Computed values

[DFT-PBE] yttrium arsenide (YAs) [Fm-3m], at the lattice parameters of YSb (remark: without LO-TO splitting): highest zone-center phonon = 102 cm⁻¹
[DFT-PBEsol] CdS2Zn [P-4m2], under 0.5 GPa pressure (remark: without LO-TO splitting): highest zone-center phonon = 310 cm⁻¹
[DFT-r2SCAN] Au2InSn [P-6m2] (remark: without LO-TO splitting): highest zone-center phonon = 151 cm⁻¹
[DFT (LDA)] CaCl2 [Fm-3m] (remark: without LO-TO splitting): highest zone-center phonon = 206 cm⁻¹
[DFT-PBE] rock-salt hafnium carbide, under 4 GPa pressure (remark: without LO-TO splitting): highest zone-center phonon = 440 cm⁻¹
[DFT-r2SCAN] AsLi2Na [Fm-3m] (remark: without LO-TO splitting): highest zone-center phonon = 333 cm⁻¹
[DFT-PBEsol] LiF [Fm-3m], at 15 GPa (remark: without LO-TO splitting): highest zone-center phonon = 444 cm⁻¹; vs observed: LiF (Fm-3m) at ambient pressure: highest zone-centre phonon 305.2 cm⁻¹
[DFT-PBEsol] beta-tin Si [I41/amd] (remark: without LO-TO splitting): highest zone-center phonon = 335 cm⁻¹; vs observed: Si (diamond, Fd-3m): highest zone-centre phonon 521 cm⁻¹ (Raman scattering)